We ran HISS+SOC on B5N2PAs2 (Cm) and found that its average volume per atom is 9.7 Å³ per atom.

When Hf$_3$Te$_2$ (I4/mmm) is calculated with optPBE-vdW, the average volume per atom is 25.7 Å³ per atom.

We ran SevenNet-l3i5 (machine-learned potential) on Ru$_2$CoAl$_3$ (P$\bar{3}$m1) and found that its average volume per atom is 12.9 Å³ per atom.

We ran MS1 on CGe$_2$Si$_5$ (P3m1) and found that its average volume per atom is 18.5 Å³ per atom.

We ran HSE06+D3 on PF$_5$ (P6$_3$/mmc) (pressurized to 1 GPa) and found that its average volume per atom is 12.7 Å³ per atom.

We ran AM05 on YPt$_3$Ge (P4mm) and found that its average volume per atom is 18.2 Å³ per atom.

We ran rSCAN on K$_2$PtC$_2$ (P$\bar{3}$m1) and found that its average volume per atom is 23.6 Å³ per atom.

When Zr$_2$GaC (P6$_3$/mmc) is calculated with HSEsol, the average volume per atom is 16.6 Å³ per atom.

When TaPtCoAl (P4mm) is calculated with MS-B86bl, the average volume per atom is 13.7 Å³ per atom.

We ran LDA on W$_6$IrNi (Pm$\bar{3}$) and found that its average volume per atom is 14.7 Å³ per atom.

When Ca$_4$P$_2$IBr (P2/m) is calculated with PBEsol, the average volume per atom is 27.6 Å³ per atom.

We ran HSE06 on EuNiZnAl2 (I4mm) and found that its average volume per atom is 19.1 Å³ per atom.

When HfTaGaC (P-3m1) is calculated with r2SCAN+SOC, the average volume per atom is 15.1 Å³ per atom.

When NaCa2PO (P4/mmm) is calculated with HSE06, the average volume per atom is 18.9 Å³ per atom.

We ran PBEsol on AlBP2 (P-4m2) (at 12 GPa) and found that its average volume per atom is 14.4 Å³ per atom.

We ran HSE06 on AgCuZn$_2$ (Pmmn) (remark: doubtful: it relaxed to a cell whose proportions differ from the given one's by over 8%) and found that its average volume per atom is 14.6 Å³ per atom.

We ran r2SCAN+SOC on kesterite-type Cu$_2$ZnSnS$_4$ (biaxial ε$_∥$ = +2.4%, (001) plane) and found that its average volume per atom is 20.2 Å³ per atom. When unstrained Cu2ZnSnS4 (I-4) is measured, the volume is 20.02 Å³/atom (293 K, diffraction).

We ran PBEsol on Li2Hg2PSb (R3m) (-0.5% uniaxial strain along [1-100]) and found that its average volume per atom is 21.4 Å³ per atom.

We ran r2SCAN+D3(BJ)-ATM on TiMoSi$_4$ (C2/m) and found that its average volume per atom is 13.5 Å³ per atom.

When Co$_3$Si$_2$ (R$\bar{3}$m) is calculated with r2SCAN, the average volume per atom is 11.7 Å³ per atom.

We ran PBEsol on CuAu$_2$BiSe$_4$ (I$\bar{4}$2m) and found that its average volume per atom is 25.5 Å³ per atom.

When NiAgIn$_4$ (P4/mmm) is calculated with r2SCAN+rVV10, the average volume per atom is 21.2 Å³ per atom.

When ZrNi$_2$Zn$_3$ (P6/mmm) is calculated with r2SCAN, the average volume per atom is 14.0 Å³ per atom.

When Sc$_2$NiAs (Amm2) (biaxial ε$_∥$ = -2%, (001) plane) is calculated with PET-OMat-S (machine-learned potential), the average volume per atom is 17.4 Å³ per atom.